Computed values

Formula, Symmetry, Case, Method, Result, experiment
YLuAg2Te4, P-3m1, 1 + 1 superlattice, DFT (PBEsol), G_VRH 22.68 GPa; polycrystalline Young's modulus (Hill) 60.28 GPa; C11 87.56 GPa; C12 41.65 GPa; C13 43.68 GPa; C33 96.51 GPa, -
DyCuOTe, P4/nmm, -, SevenNet-l3i5 (machine-learned potential), G_VRH 14.46 GPa; polycrystalline Young's modulus (Hill) 40.72 GPa; C11 137.7 GPa; C12 54.36 GPa; C13 46.93 GPa; C33 101.9 GPa, -
rock-salt InSe, Fm-3m, -, MACE-MPA-0 (machine-learned potential), G_VRH 16.20 GPa; polycrystalline Young's modulus (Hill) 42.02 GPa; C11 69.11 GPa; C12 17.16 GPa; C44 11.70 GPa; Voigt-Reuss-Hill Poisson ratio ν_VRH 0.297, -
TiNbW2C3, P2/m, 2 + 2 superlattice, PET-MAD-S 1.6 (machine-learned potential), "G_VRH 125.1 GPa; polycrystalline Young's modulus (Hill) 324.1 GPa; Voigt-Reuss-Hill Poisson ratio ν_VRH 0.296; speed of sound (longitudinal, polycrystalline) 6.212 km s⁻¹; S-wave velocity of the polycrystalline material 3.344 km s⁻¹; θ_D^el 491.7 K", -
SiGeSe2S2, P1, 1 + 1 superlattice, PET-MAD-S 1.6+D3(BJ) (machine-learned potential), G_VRH 9.90 GPa; polycrystalline Young's modulus (Hill) 24.89 GPa; highest Gamma-point phonon wavenumber of the calculated cell 529.8 cm^-1; Voigt-Reuss-Hill Poisson ratio ν_VRH 0.257, -
Li2Au2Ni, P4/mmm, 1 + 1 superlattice, SevenNet-l3i5 (machine-learned potential), "G_VRH 21.87 GPa; polycrystalline Young's modulus (Hill) 59.25 GPa; Voigt-Reuss-Hill Poisson ratio ν_VRH 0.355; speed of sound (longitudinal, polycrystalline) 3.020 km s⁻¹; S-wave velocity of the polycrystalline material 1.433 km s⁻¹; θ_D^el 196.6 K", -
Ti2Ni2SiGe, Pmc21, 4 + 4 superlattice, PET-OMat-S (machine-learned potential), "G_VRH 80.02 GPa; polycrystalline Young's modulus (Hill) 205.7 GPa; Voigt-Reuss-Hill Poisson ratio ν_VRH 0.285; speed of sound (longitudinal, polycrystalline) 6.454 km s⁻¹; S-wave velocity of the polycrystalline material 3.538 km s⁻¹; θ_D^el 492.1 K", -
t-ZrO2, -, -, DFT (PBEsol), G_VRH 76.91 GPa; polycrystalline Young's modulus (Hill) 203.4 GPa; C11 372.6 GPa; C12 223.3 GPa; C13 65.40 GPa; C33 311.6 GPa, "Young's modulus 200 GPa (tetragonal, ceramic); ZrO2 (monoclinic, P21/c): shear modulus 97 GPa (polycrystal, extrapolated to zero porosity)"
Sc6AsPS4, Pmmm, 1 + 1 superlattice, PET-OMat-S (machine-learned potential), "G_VRH 55.23 GPa; polycrystalline Young's modulus (Hill) 138.7 GPa; Voigt-Reuss-Hill Poisson ratio ν_VRH 0.255; speed of sound (longitudinal, polycrystalline) 6.674 km s⁻¹; S-wave velocity of the polycrystalline material 3.825 km s⁻¹; θ_D^el 478.6 K", -
CuSiAsTe, R3m, -, PET-OMat-S (machine-learned potential), G_VRH 18.54 GPa; polycrystalline Young's modulus (Hill) 50.37 GPa; C11 79.80 GPa; C12 55.70 GPa; C13 37.48 GPa; C33 114.0 GPa, -
Ti4CrWAl2Ga2, P2/m, 2 + 2 superlattice, PET-OMat-S (machine-learned potential), "G_VRH 59.16 GPa; polycrystalline Young's modulus (Hill) 152.7 GPa; highest Gamma-point phonon wavenumber of the calculated cell 438.9 cm^-1; Voigt-Reuss-Hill Poisson ratio ν_VRH 0.290; speed of sound (longitudinal, polycrystalline) 5.579 km s⁻¹; S-wave velocity of the polycrystalline material 3.034 km s⁻¹", -
NiAuAg2, R3m, -, EAM (force field), G_VRH 35.43 GPa; polycrystalline Young's modulus (Hill) 96.85 GPa; C11 186.7 GPa; C12 100.2 GPa; C13 83.41 GPa; C33 183.5 GPa, -
Ta2Mo3W3, Pmmm, 1 + 1 superlattice, PET-OMAD-S (machine-learned potential), "G_VRH 94.83 GPa; polycrystalline Young's modulus (Hill) 253.0 GPa; Voigt-Reuss-Hill Poisson ratio ν_VRH 0.334; speed of sound (longitudinal, polycrystalline) 4.936 km s⁻¹; S-wave velocity of the polycrystalline material 2.464 km s⁻¹; θ_D^el 326.9 K", -
Mn2FeIr2CoAl2, P-4m2, -, PET-OMat-S (machine-learned potential), G_VRH 94.80 GPa; polycrystalline Young's modulus (Hill) 245.1 GPa; C11 349.5 GPa; C12 81.96 GPa; C13 159.2 GPa; C33 274.9 GPa, -
rock-salt PbSe, -, -, SevenNet-0 (machine-learned potential), G_VRH 18.63 GPa; polycrystalline Young's modulus (Hill) 48.59 GPa; C11 97.02 GPa; C12 13.48 GPa; C44 10.10 GPa; Voigt-Reuss-Hill Poisson ratio ν_VRH 0.304, "shear modulus 25.3 GPa (300 K, ultrasonic pulse-echo), Young's modulus 64.3 GPa (polycrystal, PECS sintered, resonant ultrasound spectroscopy), C11 123.7 GPa (300 K), C12 19 GPa (300 K), C44 15.9 GPa (rock salt, 298 K), Poisson's ratio 0.29 (rock salt, ultrasonic sound velocity)"
CeSeBr, P4/nmm, -, SevenNet-l3i5 (machine-learned potential), G_VRH 24.56 GPa; polycrystalline Young's modulus (Hill) 64.02 GPa; C11 70.57 GPa; C12 41.86 GPa; C13 37.99 GPa; C33 122.2 GPa, -